Computed values

r2SCAN run on copper cadmium indium sulfide (CuCd3InS5) (C2) finished: magnetic moment = 0.00 μB/atom
r2SCAN run on Li7Cd5GaGe3O16 (P1) finished: formation energy = -1.86 eV/atom
r²SCAN+rVV10 run on F2ISb (Pmn2_1) finished: density = 4.47 g/cm³, energy above competing phases = 84 meV/atom, cohesive energy = 3.22 eV/atom
r2SCAN run on Pb2YSbO6 (C2) finished: binding energy of a hydrogen-like donor = 3.5 meV, orbital radius of a hydrogen-like donor = 41.1 Å, static permittivity that screens a point charge = 50.0
G₀W₀@r²SCAN (with r²SCAN's spin-orbit coupling added) run on O16Sb5Ta3 (P-1) finished: calculated least direct gap by G0W0 with spin-orbit coupling = 4.02 eV, calculated excess of the least direct gap over the band gap by G0W0 with spin-orbit coupling = 0.00 eV
r2SCAN run on Nb5Si2N8 (P-6m2) (remark: the magnetic order is undecided) finished: largest atomic moment = 0.11 μB, magnetisation = 0.05 T, size of the spin polarisation at Fermi level = 51 %
r2SCAN run on Sr2Al2O5 (Ima2), (310) surface (remark: may be polar) finished: surface energy = 1.87 J/m2
r2SCAN run on As6O25Sn5 (R-3) finished: volume = 16.2 Å³/atom
HSE06 run on BeHO5PSr (P2_1/c) finished: calculated least direct gap = 7.58 eV, density = 3.49 g/cm³
r2SCAN run on clinoenstatite-type GeMgO3 finished: density = 4.43 g/cm³, energy above competing phases = -8 meV/atom, cohesive energy = 5.17 eV/atom [measured: GeMgO3 (ilmenite, R-3): density = 4.97 g/cm³]
HSE06 run on magnesium zinc beryllium telluride (MgZnBe2Te4) (P2/m) finished: calculated band gap = 1.56 eV
PBEsol run on hexagonal InNi2 (P6_3/mmc) finished: volume = 13.4 Å³/atom [measured: volume = 12.97 Å³/atom (diffraction)]
HSE06 run on HO3PSn (R3) finished: calculated least direct gap = 5.34 eV, calculated band gap with spin-orbit coupling = 5.02 eV
r²SCAN+rVV10 run on Li4CuGa2SbS8 (P-42m), (001) surface (remark: may be polar) finished: surface energy = 1.32 J/m2
r2SCAN run on Ag3Zn (P-6m2) finished: density = 9.76 g/cm³, cohesive energy = 2.52 eV/atom, states at Fermi level = 0.314 per eV per atom
the study of a defect in HSE06 (with r²SCAN+rVV10's lattice and size correction) run on PSeSi (C2), vacancy on the Se sublattice finished: defect's acceptor level by HSE06, above the valence-band top = 2.11 eV
r²SCAN+rVV10 run on AsSi3 (P-3m1) finished: volume = 21.5 Å³/atom
r²SCAN+D4 run on tantalum niobium telluride (Ta2Nb11Te26) (C2/c) finished: barrier to sliding = 0.43 meV/Å², barrier to sliding, at the harder gap if there are two = 0.43 meV/Å²
r2SCAN run on Rh2FeIn (Fm-3m), (221) surface finished: surface energy = 1.89 J/m2
r2SCAN run on magnesium tantalum oxide (MgTa2O6) (P4_2/mnm) finished: density = 7.81 g/cm³, energy above competing phases = 6 meV/atom, cohesive energy = 6.99 eV/atom
r2SCAN run on intermetallic Ag18AuHg3In6 (C2/m) finished: volume = 18.8 Å³/atom
r2SCAN run on Ba5In2Ir4O24Sc2Sr7 (P2), (010) surface plane finished: surface energy = 0.82 J/m2
r2SCAN run on titanium vanadium carbide (Ti2V2C3) (C2/m), (101) surface plane finished: work function = 4.05 eV
DD-r²SCANH with spin-orbit coupling run on RbY2InSe4 (R-3m) finished: excess of the least direct gap over the band gap by DD-r2SCANH = 0.88 eV
DD-r²SCANH with spin-orbit coupling run on Ag2BaGeS4 (I-42m) finished: calculated band gap = 2.09 eV [measured: band gap = 2.02 eV (powder, UV-Vis-NIR diffuse reflectance)]
r2SCAN run on LaNi (Cmcm), (010) surface, no spin finished: surface energy = 0.60 J/m2
r2SCAN run on SrLa2Cu2O7 (I4/mmm) finished: density = 6.68 g/cm³, energy above competing phases = 13 meV/atom, cohesive energy = 5.50 eV/atom
r2SCAN run on palladium boride (Pd36B7) (C2) finished: density = 10.85 g/cm³, energy above competing phases = 32 meV/atom, cohesive energy = 4.63 eV/atom, states at Fermi level = 0.51 per eV per atom
r2SCAN run on BiCu2O2S2Tb (P4mm), (101) surface plane (remark: may be polar) finished: surface energy = 0.82 J/m2
band alignment in G0W0 (on r²SCAN's bands) run on potassium aluminum telluride (KAlTe2) (Fdd2), (010) surface plane, against: water finished: ionisation energy by G0W0 = 6.11 eV, electron affinity by G0W0 = 2.45 eV, margin for making hydrogen at pH 7 by G0W0 = 1.58 eV, margin for making oxygen at pH 7 by G0W0 = 0.85 eV, limiting margin for splitting neutral water by G0W0 at the most stable face = 0.85 eV
r2SCAN run on Fe2Mn2Si2TiW (I-42d), (102) surface plane, treated as non-magnetic finished: surface energy = 3.04 J/m2
r2SCAN run on Al35NbN36 (P3m1), neutral N vacancy, N-rich finished: formation energy = 3.81 eV